DFT results

We ran PET-MAD-S 1.6 (machine-learned potential) on ordered CaTe$_{0.5}$Se$_{0.5}$ (P4/nmm) ((4,4) superlattice) and found that its volume is 29.5 Å³ per atom.
We ran LDA on ordered TiSe$_{0.5}$S$_{0.5}$ (P2$_{1}$/c) ((2,2) superlattice) (remark: doubtful: this method may have relaxed the cell to another structure than the given one) and found that its volume is 15.1 Å³ per atom.
We ran GFN1-xTB (tight binding) on Ga$_{2}$Al$_{2}$P$_{3}$N (Cm) ((2,2) superlattice) and found that its volume is 19.7 Å³ per atom.
We ran MACE-MPA-0 (machine-learned potential) on the tungsten chromium nitride WCrN$_{2}$ (P6$_{3}$/mmc) and found that its volume is 9.4 Å³ per atom.
When Bi2O2S (I4/mmm) is calculated with MACE-MPA-0 (machine-learned potential), the volume is 17.9 Å³ per atom.
When ordered CsVI$_{1.5}$Br$_{1.5}$ (P$\bar{6}$m2) ((1,1) superlattice) is calculated with r2SCAN, the volume is 37.4 Å³ per atom.
We ran SevenNet-l3i5 (machine-learned potential) on the Co-Mn compound CoMn (P$\bar{6}$m2) and found that its volume is 10.3 Å³ per atom.
When Ta$_{4}$CN$_{2}$ (I$\bar{4}$m2) is calculated with PET-OMat-S (machine-learned potential), the volume is 12.1 Å³ per atom.
When Li2TaNbO6 (R3) (2 + 2 superlattice) is calculated with PBEsol, the volume is 10.5 Å³ per atom.
When In$_{2}$PBr (Pmn2$_{1}$) is calculated with PBEsol, the volume is 26.5 Å³ per atom.
We ran PBE on α-Ge and found that its volume is 23.8 Å³ per atom. In the lab, it shows a volume of 22.63 Å³/atom (diffraction).
When GaBIn$_{2}$P$_{4}$ (P$\bar{4}$m2) ((1,1) superlattice) is calculated with PET-MAD-S 1.6 (machine-learned potential), the volume is 20.3 Å³ per atom.